Computed values

When ordered LiGaSe₀.₅Te₁.₅ [C2] is calculated with HSE06, the calculated E_gap is 2.63 eV. When ZnNi [R-3m] is calculated with optB86b-vdW, the mean atomic volume is 12.6 Å³/atom. In experiments on ZnNi (Pm-3m), the volume is 12.30 Å³/atom (diffraction). We ran r²SCAN on In₆P₄SbAs [Cm] (+3% biaxial (010) strain at constant perpendicular cell length) (remark: without LO-TO splitting) and found that its highest Γ-point phonon frequency is 295 cm-1. We ran PBEsol on BaSe₂ [C2/m] (remark: doubtful: the k-mesh, or the interpolation on it, may be too coarse) and found that its mean nearest-neighbor separation is 2.820 Å. We ran LDA on KGeP [P3m1] and found that its lowest Γ-point phonon frequency excluding acoustic modes (imaginary reported as negative) is 107.8 cm-1. When CsZnAs [P6̄m2] is calculated with LDA, the lowest Γ-point phonon frequency excluding acoustic modes (imaginary reported as negative) is 69.51 cm-1. When TaCoGe [P4/nmm] is calculated with MACE-MPA-0 (machine-learned potential), the lowest Γ-point phonon frequency excluding acoustic modes (imaginary reported as negative) is 83.61 cm-1. When ordered AgInTe₀.₅S₁.₅ [C2] is calculated with LDA, the mean atomic volume is 25.3 Å³/atom. We ran MACE-MPA-0 (machine-learned potential) on Na₂HfWO₆ [R3̄] (remark: without LO-TO splitting) and found that its highest Γ-point phonon frequency is 890 cm-1. When CuAu-I ordered InGaAs2 [P-4m2] is calculated with r2SCAN0, the calculated direct band gap is 1.512 eV. Measurements on Ga0.5In0.5As (alloy, F-43m) find a band gap of 0.75 eV. We ran HSE06 on α-Ta₂C [P3̄m1] (biaxial ε_∥ = -0.8%, (112̄0) plane) and found that its calculated E_gap is 0.00 eV. In experiments on unstrained Ta2C (P-3m1), the band gap is 0 eV (a metal, no gap). When AgCuAl4 [P4/mmm] is calculated with PET-OMat-S (machine-learned potential), the frequency of the highest optical mode at Γ in the computed cell is 310.2 cm-1. We ran PET-MAD-S 1.6 (machine-learned potential) on Mg2PtSn [P4/mmm] (remark: without LO-TO splitting) and found that its highest Γ-point phonon frequency is 261 cm-1. We ran r²SCAN on Si3CSn2 [Imm2] (+1.5% biaxial strain in the (100) plane) (remark: without LO-TO splitting) and found that its highest Γ-point phonon frequency is 508 cm-1. We ran PBEsol on ordered Si₀.₅Ge₀.₁₂₅Sn₀.₃₇₅ [Cmm2] and found that its density of states within about 0.2 eV of the Fermi energy is 0.044 states/eV per atom, its Hill-averaged shear modulus G_H is 38.10 GPa, its modulus of elasticity (Hill average) is 95.59 GPa, its ν_H is 0.255, its empirical-model Hv is 5.753 GPa and its isotropic aggregate V_P is 5.105 km s⁻¹. We ran PBEsol on TaMnIrRh [Pmmm] and found that its mean atomic volume is 14.0 Å³/atom.